Calculated properties

Calculations on Ga1 N5 Sc2 Y2 [I4/mmm] (uniaxially strained by +1% along [100]) with LAK yield a volume of 13.0 Å³/atom.
With PBE, we obtain for Ge5 N8 Sn1 [F-43m] (uniaxially strained by -1.6% along [001]) a mean electron mass of 0.15 m_e.
Calculations on LiHgSnSb2 [P-4m2] with PBE yield an energy of formation of -0.09 eV/atom.
Calculations on TiPt2S6 [P-3m1] (on the lattice of TiSn2S6) with PBE yield a calculated band gap of 0.32 eV.
With PBEsol, we obtain for As1 In6 Sb5 [Cm] (fixed Ga6AsSb5 cell) a density of states within about 0.4 eV of the Fermi level of 0.495 states/eV per atom.
With PBE, we obtain for BaPbTiSnO6 [I-4m2] a volume of 13.5 Å³/atom.
Calculations on an atomically thin sheet of Br1 Tl1 (biaxially strained in plane by +0.8%) with LDA yield an energy relative to the unstrained cell of 0.600 meV/atom and a mean in-plane stress, positive in tension of 0.236 N/m.
With rigid-ion Morse (force field), we obtain for O6 Si2 Zr1 [C222] ((010) biaxial strain, ε = +1.5%) a volume of 17.9 Å³/atom.
Calculations on alpha-LiFePO4 with HSE06 (remark: not the ground state) yield a calculated band gap of 4.06 eV.
Calculations on BaCa2Sb2 [P-3m1] (on the lattice of BaCa2Bi2) with PET-OMat-S (machine-learned potential) yield a shear modulus (Hill average) of 15.52 GPa, a Young's modulus (Hill average) of 38.33 GPa, an elastic constant C11 of 45.57 GPa, an elastic constant C12 of 17.52 GPa, an elastic constant C13 of 14.38 GPa and an elastic constant C33 of 35.64 GPa.
With LDA, we obtain for O2 Ti1 [Fd-3m] a lattice constant a of 8.292 Å, a density of 1.861 g/cm³, a mean distance to the nearest neighbour of 1.795 Å, a shortest distance from O to its first shell of neighbours of 1.795 Å and a longest distance from O to its first shell of neighbours of 1.795 Å. Experimentally, O2 Ti1 (phase not stated) has a density of 4.26 g/cm³.
With PBEsol, we obtain for NaZnP [P4/nmm] (-3% uniaxial strain along [001]) a volume of 18.0 Å³/atom.
With PBEsol0, we obtain for In1 N6 Sc5 [P2/m] (uniaxially strained by -1% along [010]) a calculated smallest direct gap of 2.190 eV.
Calculations on C3 N1 V4 [Pm-3m] with r2SCAN yield a density of states within about 0.2 eV of the Fermi level of 0.574 states/eV per atom.
With PET-OMat-S (machine-learned potential), we obtain for NbSi2C3 [P3m1] (-3.6% biaxial strain in the (11-20) plane, other dimensions held) an energy relative to the unstrained cell of 49.23 meV/atom and a mean in-plane stress, positive in tension of -20.03 GPa.
With PBEsol, we obtain for CaPb3 [Pm-3m] a volume of 28.8 Å³/atom. In experiments on it, the volume is 29.25 Å³/atom (diffraction).
Calculations on Hf3 Ni2 Si3 [Cmcm] ((001) biaxial strain, ε = +0.5%) with LDA yield a volume of 14.7 Å³/atom. In the lab, unstrained Hf3 Ni2 Si3 (Cmcm) shows a volume of 15.35 Å³/atom (diffraction).
With PBEsol, we obtain for Nb1 O4 V1 [Cmmm] (uniaxially strained by -1.2% along [100]) a lattice constant a of 6.490 Å, a lattice constant b of 6.652 Å, a lattice constant c of 2.973 Å, a density of 5.379 g/cm³, a mean distance to the nearest neighbour of 1.966 Å and a shortest distance from V to its first shell of neighbours of 1.955 Å.
Calculations on Mo1 Si6 Ta1 W1 [Cm] with PBEsol yield a calculated band gap of 0.00 eV.
With PBE, we obtain for Si3 Sn1 [P3m1] a shear modulus (Hill average) of 44.03 GPa, a Young's modulus (Hill average) of 108.6 GPa, an elastic constant C11 of 129.3 GPa, an elastic constant C12 of 40.63 GPa, an elastic constant C13 of 27.70 GPa and an elastic constant C33 of 162.0 GPa.
With rev-vdW-DF2, we obtain for Co1 Li1 O4 P1 [I-4] a volume of 11.9 Å³/atom. Experiment gives Co1 Li1 O4 P1 (Pnma) a volume of 10.17 Å³/atom (298 K, diffraction).
With Stillinger-Weber (force field), we obtain for Zn2SSe [P3m1] a volume of 21.4 Å³/atom.
With PBE+U, we obtain for Cr3 Fe2 O14 Sr5 [P-3m1] a lattice constant a of 5.676 Å and a lattice constant c of 11.76 Å.
Calculations on Ir1 Ni1 Ta1 [Pnma] (fixed TaIrSi cell) with PBEsol yield a density of states within about 0.4 eV of the Fermi level of 1.003 states/eV per atom.
Calculations on O4 V1 Zr1 [Pmc2_1] (NM calculation) with PBEsol yield a density of states within about 0.4 eV of the Fermi level of 0.403 states/eV per atom and an energy relative to the ferromagnetic start of 105.1 meV per V atom.
With rev-vdW-DF2, we obtain for Se2 Te6 V3 W1 [P3m1] a volume of 23.8 Å³/atom.
With WC, we obtain for SnGe [P63/mmc] an energy of formation of 0.14 eV/atom.
With PBEsol, we obtain for delta′-NbN (under an applied pressure of 20 GPa) a calculated band gap of 0.00 eV. When NbN (Fm-3m) at ambient pressure is measured, the band gap is 0 eV (a metal, no gap).
Calculations on 1T-HfS2 ((0001) biaxial strain, ε = +3%) with optB88-vdW yield a volume of 23.3 Å³/atom.
Calculations on La1 O6 Sc2 Y1 [Fm-3m] (fixed LaYAl2O6 cell) with PBEsol yield a mean electron mass of 0.46 m_e.
Calculations on LaYIn2O6 [P3m1] (at 9 GPa) with r2SCAN yield a hole mass (harmonic mean over directions) of 3.803 m_e.
With SCAN, we obtain for an atomically thin sheet of Pt3 S1 Se4 Te1 (uniaxial Δa/a0 = -0.8%, with a the shortest lattice vector) a calculated band gap of 1.22 eV.